Calculated properties

At the HSE06 hybrid DFT level, wurtzite ZnTe [No. 186] (+2% biaxial strain in the (11-20) plane) shows a calculated smallest direct gap of 1.905 eV, an energy relative to the unstrained cell of 6.533 meV/atom and a mean in-plane stress, positive in tension of 1.786 GPa. Experimentally, ZnTe (P63mc) has a band gap of 2.3 eV (nanostructure, micro-photoluminescence of single nanowires at room temperature).
At the HSE06 hybrid DFT level, Ga3AlSb4 [Amm2] (+2.4% uniaxial strain along [001]) shows a calculated smallest direct gap of 0.754 eV, an energy relative to the unstrained cell of 3.399 meV/atom and a uniaxial stress, positive in tension of 1.593 GPa.
At the HSE12 level, SrTiF₆ [No. 225] (on the lattice of SrSnF6) shows a calculated smallest direct gap of 7.671 eV.
At the DD-RSH-CAM level, ordered GeZr₀.₅Ti₀.₅O₄ [No. 44] shows a calculated smallest direct gap of 4.562 eV.
At the PBEsol0 level, PbTe [No. 194] shows a calculated smallest direct gap of 0.887 eV. Measurements on PbTe (rocksalt, Fm-3m) find a smallest direct gap of 0.32 eV (300 K, direct).
At the DD-RSH-CAM level, BI₃ [No. 176] shows a calculated smallest direct gap of 5.467 eV.
At the r2SCAN meta-GGA level, CsK₂BiO₄ [No. 121] (at 5 GPa) shows a calculated smallest direct gap of 2.438 eV.
At the HSE06 hybrid DFT level, ordered Sc₀.₅In₀.₅N [No. 59] shows a calculated smallest direct gap of 3.131 eV.
At the PBE0-1/3 level, MgBi₂O₆ [No. 136] shows a calculated smallest direct gap of 2.397 eV. Measurements on it find a band gap of 1.8 eV (approximate, n-type conducting).
According to r2SCAN+D3(BJ)-ATM+SOC, KLuSe₂ [No. 164] (+2% biaxial strain in the (10-10) plane) has a calculated smallest direct gap of 2.647 eV.
According to mTASK, Rb₂AgAlCl₆ [No. 225] has a calculated smallest direct gap of 4.064 eV.
According to vdW-DF, ordered Rb₀.₅Na₀.₅ZnAs [No. 164] (on the lattice of RbNaZn2P2) has a calculated smallest direct gap of 0.656 eV.
At the HSE06 hybrid DFT level, LiLaS₂ [No. 164] (on the lattice of LiYS2) shows a calculated smallest direct gap of 2.587 eV.
According to DSH, GaAl₂N₃ [No. 44] has a calculated smallest direct gap of 5.176 eV. In the lab, GaAl2N3 (alloy, P63mc) shows a band gap of 4.87 eV (film, optical transmittance and reflectance).
According to HSE06 hybrid DFT, NaBaOH [No. 129] has a calculated smallest direct gap of 3.227 eV.
According to HSE06 hybrid DFT, BSi₂As [No. 122] has a calculated smallest direct gap of 0.619 eV.